DFT results

ScAl5As5Se (space group P1) was studied in DFT (PBEsol), where its transverse elastic wave velocity in the polycrystal equals 3.236 km/s and its Debye temperature (elastic) equals 404.4 K.
GaMnNiPd (space group I-4m2) was studied in HSE06 hybrid DFT (remark: doubtful: it includes the strain energy of another functional's geometry), where its ΔH_f equals -0.57 eV per atom.
Within r2SCAN meta-GGA, the (100) surface of Co2WSi2 (space group I4/mmm) (3.5 Å film) is found to have a surface energy of 2.26 J/m^2.
Substitutional P on the Se site (site 4 of 7) in SSe7Sn3Ti (space group P3m1) (1 of 28 replaced) was studied in HSE06 hybrid DFT (remark: doubtful), where its total spin moment m_s of the cell equals 1 μB.
S5SeSn2V (space group Cm) was studied in rVV10, where its mean interlayer spacing ⟨d⟩ equals 5.830 Å.
ordered Ba0.5Sr0.5CaSn (space group Pmn21) was studied in PET-MAD-S 1.6 (machine-learned potential), where its mean atomic volume equals 36.5 A^3/atom.
Within WC, HfNiPtZn (space group F-43m) is found to have a DOS within ~0.4 eV of E_F of 0.591 states/eV per atom.
AuSiY(10-10) (space group P-62m) (12.0 Å thick film) was studied in TM, where its DOS within ~0.2 eV of E_F equals 0.353 states/eV per atom.
The (100) surface of MoRh2Co (space group I4/mmm) (5.6 Å film) was studied in r²SCAN+rVV10 (remark: doubtful: it includes the strain energy of another functional's geometry), where its surface energy equals 3.25 J/m^2.
Within r2SCAN meta-GGA, ZnCdTaN3 (space group C2/m) (remark: doubtful) is found to have a hole conductivity effective mass (directional harmonic mean) of 0.605 m0.
Within HSE06 hybrid DFT, Cu2O5Y2(010) (space group C2/m) (3.9 Å thick film) (remark: doubtful: this k-mesh is coarse for a metal) is found to have a conduction band minimum below the vacuum level of 4.46 eV.
Within HSE06 hybrid DFT, Cd2HgSe2Te(010) (space group Cm) (6.6 Å thick film) is found to have a mean nearest-neighbour (NN) spacing of 2.641 Å, a slab thickness between the outermost nuclei of 4.953 Å and a shortest nearest-neighbor distance of 2.586 Å.
Within HSE06 hybrid DFT, substitutional Pd on the Pt site in BaGe2PtSn (space group I4mm) (1 of 5 replaced) is found to have a DOS within ~0.4 eV of E_F of 0.306 states/eV per atom.
Within r²SCAN+D3(BJ), a neutral Al vacancy (site 3 of 4) in In4Al4PAs7 (space group R3m) (48-atom cell) (remark: doubtful: the moment doesn't fit the electron count, so bands are partly filled on this k-mesh) is found to have a total spin moment m_s of the cell of 0.875 μB and a highest spin magnetic moment among all atomic sites of 0.075 μB.
Ga4In2SeTe5 (space group Cm) was studied in HSE06+D3(BJ), where its theoretical smallest direct gap equals 1.537 eV and its hole conductivity effective mass (directional harmonic mean) equals 0.381 m0.
Fe4PdPt2 (space group I4mm) was studied in DFT (PBEsol), where its mean atomic volume equals 12.9 A^3/atom.
A neutral C vacancy defect (site 4 of 5) in MgC5P2H16O9Cl2 (space group P-1) (relative to the pure elements, supercell of 70 atoms) was studied in r²SCAN+D3(BJ), where its formation enthalpy equals -0.41 eV.
IrRuSc2(110) (space group Fm-3m) (9.0 Å thick film) was studied in DFT-LDA (remark: doubtful: it includes the strain energy of another functional's geometry), where its surface energy equals 2.36 J/m^2.
Within PET-OMat-S (machine-learned potential), Cd substituting for Se (site 2 of 2) in GaSe (space group P-6m2) (1 in 16) (remark: doubtful: it includes the strain energy of another functional's geometry) is found to have a substitutional energy of 2.85 eV.
The neutral Rb self-interstitial in LiO4Rb2V (space group Cmc21) (supercell of 32 atoms) was studied in DD-RSH-CAM, where its total spin moment m_s of the cell equals 1 μB and its highest spin magnetic moment among all atomic sites equals 0.957 μB.
MnHfAs2 (space group P-3m1) was studied in r2SCAN meta-GGA, where its DOS within ~0.4 eV of E_F equals 0.328 states/eV per atom, its spin polarization near E_F equals 2.48 % and its highest spin magnetic moment among all atomic sites equals 4.124 μB.
ordered UNI0.5Cl0.5 (space group P4mm) was studied in optPBE-vdW, where its magnetization M equals 0.67 Bohr magnetons per atom.
Within DFT (PBEsol), substitutional Ge on the In site in Au2InZn2 (space group I4/mmm) (1 of 5 replaced) is found to have a DOS within ~0.4 eV of E_F of 0.293 states/eV per atom.
A neutral Ba vacancy defect in Ba3Nb4O12 (space group Im-3m) (relative to the pure elements, supercell of 38 atoms) was studied in SOGGA (remark: doubtful: it includes the strain energy of another functional's geometry), where its formation enthalpy equals 4.49 eV.
Al11PbRu2 (space group P1) (two solute atoms far from each other) was studied in DFT (PBEsol) (remark: doubtful: the reference from which the result counts may be unsound), where its pair interaction energy E_int (negative values indicate attraction) equals -0.170 eV.
An ultrathin sheet of FeO6Pd2 was studied in HSE06 hybrid DFT (remark: doubtful: the run may have ended in a false, metastable or unconverged electronic or spin state), where its highest spin magnetic moment among all atomic sites equals 2.164 μB.
Within DFT (PBEsol), AlCuHg2Te4 (space group Pmn21) is found to have a compression modulus of 48 GPa.
Within HSE06 hybrid DFT, a neutral Sc vacancy defect (10-fold site) in CSb2Sc4 (space group I4/mmm) (relative to the pure elements, supercell of 35 atoms) (remark: doubtful: it includes the strain energy of another functional's geometry) is found to have a formation enthalpy of 1.11 eV.
Substitutional Sn on the In site in silver indium diselenide (space group R-3m) (1 of 7 replaced) was studied in MACE-MPA-0 (machine-learned potential), where its substitutional energy equals 0.20 eV.
Within DFT (PBEsol), substitutional Hf on the Ti site (13-fold site) in CoRh3Ti4 (space group P4/mmm) (1 of 16 replaced) is found to have a DOS within ~0.4 eV of E_F of 1.119 states/eV per atom, a spin polarization near E_F of 3.15 % and a highest spin magnetic moment among all atomic sites of 0.692 μB.
C15 ScAl2 (space group Fd-3m) was studied in r2SCAN meta-GGA, where its unit cell dimension a equals 7.556 Å. Measurements on it find a = 7.58 Å (powder XRD).
Within r2SCAN meta-GGA, the (101) surface of ZrNbN (space group P4/nmm) (9.1 Å film) is found to have a mean nearest-neighbour (NN) spacing of 2.163 Å, a slab thickness between the outermost nuclei of 7.988 Å and a shortest nearest-neighbor distance of 2.077 Å.